Calculations on AlAg [P-6m2] (+1.6% uniaxial strain along [0001]) with DFT-PBE (remark: without LO-TO splitting) yield a maximum zone-center phonon frequency (no LO-TO splitting) of 238 cm⁻¹.

With DFT-PBEsol, we obtain for TiGe₂O₆ [C222] (remark: without LO-TO splitting) a maximum zone-center phonon frequency (no LO-TO splitting) of 996 cm⁻¹.

Calculations on Sn2Zr2CGe3 [R3m] with PET-OMat-S (machine-learned potential) (remark: without LO-TO splitting) yield a maximum zone-center phonon frequency (no LO-TO splitting) of 463 cm⁻¹.

Calculations on AlAuNi [I-4m2] with MACE-MPA-0 (machine-learned potential) (remark: without LO-TO splitting) yield a maximum zone-center phonon frequency (no LO-TO splitting) of 239 cm⁻¹.

Calculations on ZrGe2Si3N8 [Pm] with DFT-PBEsol (remark: without LO-TO splitting) yield a maximum zone-center phonon frequency (no LO-TO splitting) of 1049 cm⁻¹.

Calculations on GaInAsSb [R3m] (+3.6% biaxial strain in the (0001) plane, other dimensions held) with MACE-MPA-0 (machine-learned potential) (remark: without LO-TO splitting) yield a maximum zone-center phonon frequency (no LO-TO splitting) of 190 cm⁻¹.

Calculations on Pt10In2CTe [Pmmm] with SevenNet-l3i5 (machine-learned potential) (remark: without LO-TO splitting) yield a maximum zone-center phonon frequency (no LO-TO splitting) of 228 cm⁻¹.

With DFT-PBE, we obtain for a nanosheet of MoS₂ (on the lattice of MoSe2) (remark: without LO-TO splitting) a maximum zone-center phonon frequency (no LO-TO splitting) of 435 cm⁻¹.

With PET-MAD-S 1.6 (machine-learned potential), we obtain for MgGeN₂ [P3m1] (+1% biaxial strain in the (0001) plane) (remark: without LO-TO splitting) a maximum zone-center phonon frequency (no LO-TO splitting) of 839 cm⁻¹.

With PET-MAD-S 1.6 (machine-learned potential), we obtain for Pd2SeTe [P-6m2] (+2% biaxial strain in the (0001) plane, other dimensions held) (remark: without LO-TO splitting) a maximum zone-center phonon frequency (no LO-TO splitting) of 161 cm⁻¹.

With GFN1-xTB (tight binding), we obtain for SiGe [Pmma] (-3% biaxial strain in the (010) plane) (remark: without LO-TO splitting) a maximum zone-center phonon frequency (no LO-TO splitting) of 474 cm⁻¹. In the lab, Si0.5Ge0.5 (diamond-type random alloy, Fd-3m) shows a highest zone-centre phonon of 490 cm⁻¹ (film, 300 K, Raman scattering).

With PET-MAD-S 1.6 (machine-learned potential), we obtain for IrV₃ [Pm-3n] (on the lattice of Ti3Ir) (remark: without LO-TO splitting) a maximum zone-center phonon frequency (no LO-TO splitting) of 228 cm⁻¹.